DFT (LDA) predicts that CO₂ (Pbcn, no. 60) (external pressure of 1 GPa) has a calculated E_gap of 6.4 eV. HSE06+D3 gives C₆HCl₂N₃O₆ (C2, no. 5) (external pressure of 1.5 GPa) a calculated E_gap of 3.7 eV. HSE06+D3(BJ) gives C₁₄H₈S₆ (P2₁/c, no. 14) (remark: doubtful: the cell isn't fully relaxed) a calculated E_gap of 1.8 eV. HISS predicts that Pt2Pd3Ni3 (Pmmm) (on the lattice of Fe2Pd3Ni3) (remark: doubtful: the cell isn't fully relaxed) has a calculated E_gap of 0.0 eV. HSE12 predicts that Ni₂VTaO₆ (R3, no. 146) has a calculated E_gap of 3.9 eV. hybrid DFT (HSE06) gives NiCu₂Sn₄ (C2/m, no. 12) a calculated E_gap of 0.0 eV. hybrid DFT (HSE06) gives OsIn3 (P42/mnm) a calculated E_gap of 0.8 eV. hybrid DFT (HSE06) predicts that Mg₂Sc₂Au (I4/mmm, no. 139) has a calculated E_gap of 0.0 eV. PBE0 predicts that PbZn₄Te₅ (I4̄m2, no. 119) has a calculated E_gap of 1.9 eV. hybrid DFT (HSE06) gives AlBNP (C2/m, no. 12) (external pressure of 15 GPa) a calculated E_gap of 1.9 eV. rev-vdW-DF2 predicts that Sc₅GaN₆ (P4/mmm, no. 123) (remark: doubtful: the gap is so narrow that the bands may be crossed or inverted) has a calculated E_gap of 0.1 eV. r2SCANh gives C6H6O4 (P21) (at 1 GPa) a calculated E_gap of 4.3 eV. B1WC gives SeO₂ (P2₁2₁2₁, no. 19) ([100], [001] shear strain component = +2.4%) a calculated E_gap of 4.7 eV. HSE06@PBE gives ordered AgAl₀.₅Ga₀.₅Se₂ (I4̄, no. 82) ((001) biaxial strain, ε = -0.8%) a calculated E_gap of 1.8 eV. HISS predicts that SnPd₂SeS₂ (C2/m, no. 12) has a calculated E_gap of 0.0 eV. DFT (LDA) gives ordered FeW₀.₅Mo₀.₅S₄ (Imm2, no. 44) a calculated E_gap of 0.0 eV. hybrid DFT (HSE06) gives GeI₂ (P6₃mc, no. 186) (in the unit cell of GeAt₂) a calculated E_gap of 2.6 eV. As measured, unstrained GeI2 (P-3m1) has a band gap of 2.59 eV (optical measurement). DFT (LDA) gives Ga3B5N5P3 (P3m1) a calculated E_gap of 0.0 eV. DFT-PBEsol gives ordered In₀.₅Al₀.₅Se (P4/mmm, no. 123) (in the unit cell of InSbSe₂) a calculated E_gap of 0.0 eV. DFT-PBEsol gives Ba₃ZnAs₂O (P4/mmm, no. 123) (external pressure of 0.5 GPa) a calculated E_gap of 0.3 eV. r2SCAN+rVV10 predicts that W2Ru2Cu3Ni (Cm) has a calculated E_gap of 0.0 eV. DFT (r2SCAN) predicts that ordered InAs₀.₅Sb₀.₅ (F4̄3m, no. 216) has a calculated E_gap of 0.0 eV. In experiments on InAs0.5Sb0.5 (alloy, zinc blende, F-43m), the band gap is 0.11 eV (film, 5 K, magneto-infrared transmission). PBEsol+D3 predicts that Cs₂PbHgCl₆ (P4/mmm, no. 123) (P4/mmm-ordered, unlike-pair fraction 67%) has a calculated E_gap of 1.0 eV. PBEsol+DMFT gives CrFe₅Al₄ (P4/mmm, no. 123) (+1.5% strain applied along the [001] axis) a calculated E_gap of 0.0 eV. HSE06@PBE predicts that rutile MgF₂ (P4₂/mnm, no. 136) has a calculated E_gap of 9.5 eV. Experimentally, it has a band gap of 12.4 eV (reflectance). revPBE0 predicts that SrB₆ (Pm3̄m, no. 221) has a calculated E_gap of 1.2 eV. In experiments on it, the band gap is 1.0 eV (cubic hexaboride (CaB6 type), 20 K, ARPES). GW (G₀W₀@r2SCAN) predicts that In3Al2PSb4 (C2) has a calculated E_gap of 1.3 eV. OFR2 gives La₃Zn₄Si₂ (P6̄2m, no. 189) (in the unit cell of Sc₃Zn₄Si₂) a calculated E_gap of 0.0 eV. MGGAC predicts that ordered Sc₀.₆In₀.₂Ga₀.₂N (Imm2, no. 44) ((001) biaxial strain, ε = -1.5%) has a calculated E_gap of 1.6 eV. AM05 predicts that PbAl2ZrO6 (P4/mmm) has a calculated E_gap of 1.8 eV. mBEEF predicts that MnSe (P6₃/mmc, no. 194) (++−− spin pattern) (remark: doubtful: it relaxed to a cell whose proportions differ from the given one's by over 8%) has a calculated E_gap of 0.8 eV. In the lab, MnSe (NaCl type, Fm-3m) shows a band gap of 2.5 eV. DFT-PBEsol predicts that Sr2NiO2Cl2 (I4/mmm) (spins alternating (101) planes) has a calculated E_gap of 0.0 eV.